Simulation summary

[GW (G₀W₀@PBE)] trigonal HfSSe (space group P3m1), external pressure of 0.5 GPa: computed E_gap = 1.2 eV
[PBEsol] orthorhombic BaCaO₆Sn₂ (space group Amm2): electron effective mass m* = 0.26 m0
[HSE06@PBE] In6P5As (space group C222), -2.4% biaxial strain in the (001) plane: computed E_gap = 0.9 eV
[PBEsol] tetragonal STeZn₂ (space group P4̄m2): frequency of the lowest Γ-point optical mode (negative values denote imaginary frequencies) = 67.25 cm-1
[optB88-vdW] orthorhombic AlGaInP₃ (space group Imm2): computed smallest direct gap = 1.419 eV
[PBE] hexagonal FeSe (space group P63/mmc): net spin moment = 0.0 μ_B/atom
[rSCAN] NbTiMo2 (space group Fm-3m) (remark: doubtful: it includes the strain energy of another functional's geometry): formation energy per atom = -0.1 eV/atom
[LDA] anti-NiAs-type NNb: average volume per atom = 10 Å³ per atom [lab value: volume 10.55 Å³/atom (diffraction)]
[rVV10] 1T-PdSe₂: theoretical density = 6.950 g/cm^3, mean nearest-neighbour distance = 2.579 Å, cell parameter a = 3.832 Å, lattice parameter c = 4.966 Å, shortest distance between palladium and a neighbouring atom = 2.579 Å [lab value: PdSe2 (distorted pyrite-type orthorhombic, Pbca): density 6.77 g/cm³]
[LDA] MgCdSn2O6 (space group R3): hole conductivity effective mass (directional harmonic mean) = 2.083 m0
[AM05] AuCu3-type In₃Sc (space group Pm3̄m): computed E_gap = 0.0 eV
[PBE] rhombohedral Mg₄S₂SeTe (space group R3m): electron effective mass m* = 0.23 m0
[PET-OMat-S (machine-learned potential)] cubic GaIn₃P₄ (space group P4̄3m), uniaxial [110] strain of -3.6% (remark: without LO-TO splitting): highest-frequency Γ mode without LO–TO splitting = 329 cm-1
[PW91] cubic W (space group Im3̄m): average DOS within approximately ±0.2 eV of the Fermi level = 0.460 states/eV per atom, mean Fermi speed = 8.229 10⁵ m/s
[PBEsol] tetragonal N₅Nb₃Zr₂ (space group I4/mmm): formation energy per atom = -1.5 eV/atom
[PET-MAD-S 1.6 (machine-learned potential)] KSnPBr2 (space group P-6m2) (remark: without LO-TO splitting): highest-frequency Γ mode without LO–TO splitting = 341 cm-1